We ran PET-OMAD-S (machine-learned potential) on TiZrHf2O8 [R3m] (at 2 GPa) and found that its volume per atom is 10 Å³/atom.
We ran PBE on rhombohedral lanthanum ferrite (-3% biaxial strain in the (0001) plane) and found that its mh* (harmonic average over directions) is 0.543 m0, its highest spin magnetic moment among all atomic sites is 3.677 μ_B, its strain energy per atom is 23.85 meV atom⁻¹ and its mean in-plane stress (negative in compression) is -10.35 GPa. Experiment gives LaFeO3 (Pnma) an ordered moment of 4.4 μB (for Fe, at 110 K, by neutron diffraction, on a polycrystal).
When Cu2AgMoTi [I4mm] is calculated with LAK, the enthalpy of formation is 0.2 eV atom⁻¹.
When GeSi5C6 [Cm] is calculated with GLLB-SC (remark: doubtful), the CBM effective mass is 0.31 m0.
When MoW2Si6 [C222] (+6.75% shear strain between [100] and [001]) is calculated with PET-OMAD-S (machine-learned potential), the strain energy per atom is 23.85 meV atom⁻¹ and the σ_shear is 8.563 GPa.
When AgCs3O [P6_3/mmc] (-3% biaxial strain in the (10-10) plane, other dimensions held) is calculated with PBEsol, the average nearest-neighbor distance ⟨dNN⟩ is 2.979 Å, the shortest Cs nearest-neighbour distance is 2.757 Å and the longest Cs bond length in the first coordination shell is 2.771 Å.
When ScGa2InN4 [P3m1] (+0.5% uniaxial strain along [0001]) is calculated with PBEsol (remark: without LO-TO splitting), the maximum zone-center phonon frequency (no LO-TO splitting) is 676 cm⁻¹.
We ran Tersoff (force field) on silicon carbide [P6_3mc] (-0.8% biaxial strain in the (0001) plane) and found that its strain energy per atom is 2.500 meV atom⁻¹ and its mean in-plane stress (negative in compression) is -5.038 GPa.
When CuCrO2 [R-3m] is calculated with MACE-MPA-0 (machine-learned potential), the volume per atom is 12 Å³/atom. In the lab, CuCrO2 (R-3m) shows a volume of 10.91 Å³/atom (diffraction).
We ran PBE+D3(BJ) on Al2SeS [R3m] and found that its CBM effective mass is 0.49 m0.
When Tl3ClBr2 [P-6m2] (+2.4% biaxial strain in the (0001) plane, other dimensions held) is calculated with PBEsol, the mh* (harmonic average over directions) is 0.466 m0.
When a nanosheet of SnMoS2Se2 is calculated with HSE03, the calculated band gap is 0.0 eV.
We ran vdW-DF2 on Ni2Sr3O5 [Immm] and found that its enthalpy of formation is -2.4 eV atom⁻¹.
When boron phosphide [P-6m2] (-1% biaxial strain in the (0001) plane) is calculated with rev-vdW-DF2, the frequency of the lowest Γ-point optical mode (negative values denote imaginary frequencies) is 42.48 cm⁻¹.
We ran PBE+U on Ba2GdHg10Zn [Immm] and found that its enthalpy of formation is -0.3 eV atom⁻¹.
When Nb5TaN6 [P-6m2] (-1.2% biaxial strain in the (0001) plane) is calculated with PBE, the volume per atom is 11 Å³/atom.
When ZnSnO3 [R32] (started as R32) is calculated with PBEsol, the enthalpy of formation is -1.6 eV atom⁻¹.
We ran r2SCAN on Ti3HfSi4 [Pmn2_1] (Pmn21 order with 40% unlike pairs) and found that its calculated band gap is 0.0 eV.
We ran PBE on Fe3PdPt3 [R3] and found that its magnetic moment is 1.5 μ_B/atom.
We ran PBE on MoNb [Cmmm] (+1.5% shear strain between [010] and [100]) and found that its average DOS within approximately ±0.2 eV of the Fermi level is 0.639 states/eV per atom, its average band velocity magnitude at EF is 7.490 10⁵ m/s, its strain energy per atom is 0.605 meV atom⁻¹ and its σ_shear is 0.753 GPa.
We ran PBE on a sheet of WMoO6 (+0.5% uniaxial strain along a shortest lattice vector) and found that its mh* (harmonic average over directions) is 1.233 m0, its strain energy per atom is 0.093 meV atom⁻¹ and its in-plane uniaxial stress (+ tensile, − compressive) is 0.799 N/m.
When CaSrHf2O6 [Amm2] is calculated with revPBE (remark: doubtful), the mh* (harmonic average over directions) is 1.647 m0.
We ran LDA on InBiO2Te [I4mm] and found that its average DOS within approximately ±0.2 eV of the Fermi level is 0.184 states/eV per atom.
We ran PBE on spinel CdCr2S4 [Fd-3m] (+1.5% biaxial strain in the (001) plane) and found that its frequency of the lowest Γ-point optical mode (negative values denote imaginary frequencies) is 88.03 cm⁻¹.
We ran PBEsol on a nanosheet of AlMnP2S6 and found that its average nearest-neighbor distance ⟨dNN⟩ is 2.150 Å, its thickness between the outermost atoms is 3.062 Å, its lattice parameter a is 5.900 Å and its average Mn-site bond length (6 nearest neighbors) is 2.514 Å.
We ran SevenNet-l3i5 (machine-learned potential) on InGaAl2As2Sb2 [Pm] (-2.4% biaxial strain in the (001) plane) and found that its volume per atom is 28 Å³/atom.
We ran rev-vdW-DF2 on ZrSiCSn [P3m1] (on the lattice of GeSiCSn) and found that its average DOS within approximately ±0.4 eV of the Fermi level is 0.572 states/eV per atom.
We ran SevenNet-0 (machine-learned potential) on Al3GaN4 [Cm] (Cm order with 46% unlike pairs) and found that its enthalpy of formation is -1.2 eV atom⁻¹.
We ran PBE on cubic Laves phase Ir2Zr and found that its volume per atom is 17 Å³/atom. Measurements on it find a volume of 16.61 Å³/atom (diffraction).
When Ti3C2 MXene [P6_3/mmc] is calculated with LDA, the average DOS within approximately ±0.2 eV of the Fermi level is 0.378 states/eV per atom.
When antimony telluride [R-3m] (-4.5% biaxial strain in the (0001) plane, other dimensions held) is calculated with HSE06, the calculated band gap is 0.0 eV. Experiment gives unstrained Sb2Te3 (rhombohedral, R-3m) a band gap of 0.3 eV.
When Al3BN2As2 [Pmm2] is calculated with PBE, the enthalpy of formation is -0.3 eV atom⁻¹.